According to PBEsol, ordered Sn0.5Ge0.5N (No. 160) has a volume per atom of 16.5 Å³ per atom.
At the rigid-ion Morse (force field) level, GeO2 (No. 155) shows an elastic modulus C44 of 27.35 GPa, a ν_VRH of 0.357, a polycrystalline longitudinal elastic wave velocity v_l of 5.030 km s⁻¹, a transverse wave speed c_T in a polycrystalline solid of 2.369 km s⁻¹ and a Debye temperature (elastic) of 291.1 K. Measurements on GeO2 (amorphous) find a Poisson's ratio of 0.192. Measurements on GeO2 (rutile, P42/mnm) find a longitudinal speed of sound of 8.56 km/s (293 K, Hill average of single-crystal elastic constants, ultrasonic pulse) and a transverse speed of sound of 4.902 km/s (293 K, Hill average of single-crystal elastic constants, ultrasonic pulse). Measurements on GeO2 (tetragonal, P42/mnm) find a Debye temperature of 870 K.
According to GW (G0W0@PBE), ordered Sn0.5Si0.5O2 (No. 65) ([001], [010] shear strain component = +6.75%) has a theoretical lowest direct band-gap energy E_dir of 4.253 eV.
According to PET-OMat-S (machine-learned potential), Co2Pd2SiGe (P3m1) (-2.25% uniaxial strain along [0001]) (remark: doubtful: it relaxed to a cell whose proportions differ from the given one's by over 8%) has a volume per atom of 13.5 Å³ per atom.
According to PBE, NiGa2Se4 (No. 121) ((001)-plane biaxial strain: -0.5%) has an ε_⊥ (normal to the (001) plane) of 0.493 %.
At the r²SCAN+rVV10 level, TaSbO5 (No. 65) shows a volume per atom of 18.3 Å³ per atom.
At the Vashishta (force field) level, beta-quartz SiO2 ((0001)-plane biaxial strain: +1.6%) shows a strain energy of 1.721 meV/atom and an average in-plane stress (σ_xx + σ_yy)/2 (tensile > 0) of 1.276 GPa.
At the r2SCAN level, Fe3CoB2 (No. 42) shows a density of electronic states g(E) within roughly 0.2 eV on either side of the Fermi level of 0.569 states/eV per atom, a spin polarization ratio near the Fermi energy of -43.71 % and a max. atomic spin moment m_s of 2.337 μB.
At the PBEsol level, SnGeSi2O8 (Imm2) (-2% biaxial strain in the (010) plane) shows a volume per atom of 9.0 Å³ per atom.
According to PBE+D3(BJ), a nanosheet of CdO (in-plane strain: -2.4%, biaxial) has an ω_max(Γ) of the simulation cell of 512.9 cm⁻¹, a strain energy of 13.44 meV/atom and an average in-plane stress σ_2D (+ tensile, − compressive) of -1.890 N/m.
According to LDA, ordered Sc0.5In0.5N (No. 123) (remark: without LO-TO splitting) has an ω_max(Γ) of 523 cm⁻¹.
At the r2SCAN level, NaNbOH3 (No. 2) shows a volume per atom of 11.6 Å³ per atom.
At the r²SCANh level, H2TeO3 (No. 1) (10 GPa) shows a theoretical lowest direct band-gap energy E_dir of 4.700 eV.
According to PBE, diamond (C) (uniaxial strain ε = +3% along [001]) has a theoretical band gap E_g of 3.66 eV. Experiment gives C (diamond, Fd-3m) a band gap of 5.45 eV (undoped).
According to PBEsol, Ti2SnSiO8 (No. 47) has a volume per atom of 10.3 Å³ per atom.
At the PET-OMat-S (machine-learned potential) level, Ta3W2Cr3N4 (No. 99) (2 GPa) shows a volume per atom of 11.4 Å³ per atom.
According to MACE-MPA-0 (machine-learned potential), CGeSi10 (No. 8) has a lowest zone-center optical phonon frequency (negative if imaginary) of 82.16 cm⁻¹.
At the PET-OMat-S (machine-learned potential) level, ZnAl6SiN8 (No. 6) ((010)-plane biaxial strain: +1.5%) shows a volume per atom of 10.9 Å³ per atom.
According to PBE, TaVSi4 (No. 3) ((100)-plane biaxial strain: +1%) has a theoretical band gap E_g of 0.00 eV.
At the GW (G0W0@PBE) level, Na2AuP (No. 63) (uniaxial strain ε = -0.5% along [001]) shows a theoretical lowest direct band-gap energy E_dir of 0.576 eV.
According to PET-MAD-S 1.6 (machine-learned potential), PbSnHfTiO6 (No. 216) (6 GPa) has a volume per atom of 12.6 Å³ per atom.
According to PBE, LaGaO3 (No. 140) has a ΔE_f of -2.64 eV atom⁻¹.
At the PET-OMat-S (machine-learned potential) level, Pd4Pt2Si3 (Amm2) shows a modulus of rigidity (Hill average) of 50.77 GPa and an E_VRH of 139.4 GPa.
At the optB88-vdW level, δ′-NbN (No. 194) shows a volume per atom of 11.0 Å³ per atom. In the lab, NbN (P63/mmc) shows a volume of 10.55 Å³/atom (diffraction).
At the PBEsol level, Ca2Zn3O5 (Immm) (at 8 GPa) shows a volume per atom of 11.1 Å³ per atom.
According to PET-OMat-S (machine-learned potential), BNbC2 (No. 156) has a lowest zone-center optical phonon frequency (negative if imaginary) of -250.2 cm⁻¹.
According to PBEsol, AgSn (R-3m) has a volume per atom of 21.1 Å³ per atom.
At the PBE level, Ba2FeSnO6 (P4/mmm) (remark: doubtful) shows a density of electronic states g(E) within roughly 0.2 eV on either side of the Fermi level of 0.098 states/eV per atom and a spin polarization ratio near the Fermi energy of 27.58 %.
At the PBEsol level, Ta3Si4As2 (No. 21) shows a density of 9.947 g/cm3, a mean distance to the closest neighbouring atom of 2.568 Å, a lattice parameter along the a axis of 4.815 Å, a unit-cell edge length b of 8.342 Å, a unit cell dimension c of 6.692 Å and a mean Ta-site bond distance (CN = 10) of 2.723 Å.
At the HSE03 level, LaYO3 (No. 156) (cell parameters taken from LaScO3) shows a theoretical lowest direct band-gap energy E_dir of 5.793 eV.
According to PBEsol, InGaNAs (No. 160) (uniaxial strain ε = +1.5% along [11-20]) has a theoretical band gap E_g of 0.00 eV.
According to r2SCAN, PbHgSSe (Pmm2) has a ΔE_f of -0.29 eV atom⁻¹.